DFT results

Formula & Space group & Case & Method & Remark & Result & observed \\
\hline
InGaCuO$_{4}$ & R3m, rhombohedral & - & r²SCAN+D3(BJ) & - & formation energy -1.57 eV atom⁻¹ & - \\
NaScTe$_{2}$ & P6$_{3}$/mmc, hexagonal & - & HSE12s & - & volume 29.3 Å3/atom & - \\
Co$_{2}$Ni$_{2}$AgAl$_{5}$ & P2/m, monoclinic & at 4 GPa & GGA-PBEsol & - & volume 12.1 Å3/atom & - \\
Fe$_{4}$CoIn$_{2}$ & R$\bar{3}$m, rhombohedral & - & PBEsol+DMFT & - & largest paramagnetic-state d-shell local moment at long times 2.162 μB; max. instantaneous d moment 2.519 μB & - \\
AgCu$_{2}$PSe$_{4}$ & I$\bar{4}$2m, tetragonal & - & PET-MAD-S 1.6+D3(BJ) (machine-learned potential) & - & minimum optical phonon frequency ω$_{min}$ at the Γ point (imaginary modes negative) 22.99 cm-1 & - \\
BaMgCdGa2 & F222 & - & PET-OMat-S (machine-learned potential) & - & bulk modulus B 37 GPa & - \\
Bi$_{2}$PbO$_{5}$ & Cmc2$_{1}$, orthorhombic & - & mBJ & doubtful & reciprocal of the direction-averaged inverse hole effective mass 2.217 m0 & - \\
XeF4 & I4/m & at 4 GPa & GW (G0W0@PBEsol) & - & theoretical direct band gap 6.742 eV & - \\
WMoSSe$_{2}$Te & P3m1, trigonal & - & PBEsol+DMFT & - & largest paramagnetic-state d-shell local moment at long times 0.099 μB; max. instantaneous d moment 1.762 μB; quasiparticle mass renormalisation 1.032 & - \\
AgCu7 & P-6m2 & - & SevenNet-0 (machine-learned potential) & - & stiffness matrix element C44 5.86 GPa; Poisson's ratio (Voigt–Reuss–Hill average) 0.417 & - \\
CsKPdSi$_{2}$ & P$\bar{6}$m2, hexagonal & - & HSE & doubtful & reciprocal of the direction-averaged inverse hole effective mass 0.562 m0 & - \\
Cs$_{2}$Hg$_{2}$Br$_{2}$I$_{3}$Cl & Pm, monoclinic & ε_[001] = +1.6%, uniaxial & GGA-PBEsol & - & ΔE vs. the undeformed cell 0.082 meV/atom; axial stress under uniaxial loading (tensile positive) 0.063 GPa & - \\
uranium arsenide & P6$_{3}$/mmc, hexagonal & - & GGA-PBEsol & - & volume 29.0 Å3/atom & UAs (Fm-3m): volume = 23.96 Å³/atom (diffraction) \\
Rh$_{3}$Zn$_{2}$In & P4/mmm, tetragonal & - & r²SCAN & - & stiffness matrix element C33 273.0 GPa; stiffness matrix element C44 103.0 GPa; Poisson's ratio (Voigt–Reuss–Hill average) 0.306; longitudinal acoustic velocity (polycrystalline average) 5.272 km s⁻¹; polycrystalline shear wave velocity 2.788 km s⁻¹; elastic Debye temperature θ$_{D}$ 381.9 K & - \\
VS$_{3}$ & P$\bar{1}$, triclinic & - & r²SCAN+rVV10 & doubtful: it includes the strain energy of another functional's geometry & formation energy -0.88 eV atom⁻¹ & - \\
La10Ag8LiZn & I4/mmm & - & SevenNet-0 (machine-learned potential) & - & minimum optical phonon frequency ω$_{min}$ at the Γ point (imaginary modes negative) 20.17 cm-1 & - \\
VTeSe & P$\bar{3}$m1, trigonal & using the SnTeSe cell parameters & rev-vdW-DF2 & - & electronic density of states near the Fermi level (within about 0.4 eV) 1.154 states/eV per atom; degree of spin polarisation around E$_{F}$ 68.59 %; largest single-site spin moment (m$_{max}$) 1.634 μB & - \\
NbW3SSe7 & P3m1 & at 3 GPa & rev-vdW-DF2 & - & electronic density of states near the Fermi level (within about 0.4 eV) 0.240 states/eV per atom & - \\
BaSrHfS$_{4}$ & Cmmm, orthorhombic & under biaxial strain of +0.5% in the (001) plane & r²SCAN & - & volume 26.9 Å3/atom & - \\
Hf$_{2}$Nb$_{2}$CN & P3m1, trigonal & - & MACE-MPA-0 (machine-learned potential) & - & bulk modulus B 198 GPa & - \\
ZrNi$_{4}$Sb & F$\bar{4}$3m, cubic & - & GGA-PBEsol & - & lattice parameter a 6.849 Å; theoretical density 9.257 g cm⁻³; mean NN distance 2.553 Å; smallest first-neighbour distance of antimony 2.841 Å; distance from Sb to its farthest first-shell neighbor 2.966 Å & - \\
CrAsSe$_{4}$ & C2/m, monoclinic & two-up, one-down spin sequence & HSEsol & - & total magnetic moment per atom 0.12 μB per atom & - \\
Mg$_{5}$Zr$_{4}$ & I4/mmm, tetragonal & under biaxial strain of -2% in the (110) plane & r²SCAN & - & lattice parameter a 9.820 Å; c lattice constant 4.170 Å; theoretical density 4.021 g cm⁻³; mean NN distance 3.051 Å; smallest first-neighbour distance of zirconium 3.029 Å; distance from Zr to its farthest first-shell neighbor 3.331 Å & - \\
ScIn$_{3}$S$_{6}$ & R$\bar{3}$, rhombohedral & under biaxial strain of -0.5% in the (10$\bar{1}$0) plane & GGA-PBEsol & doubtful & reciprocal of the direction-averaged inverse hole effective mass 0.859 m0 & - \\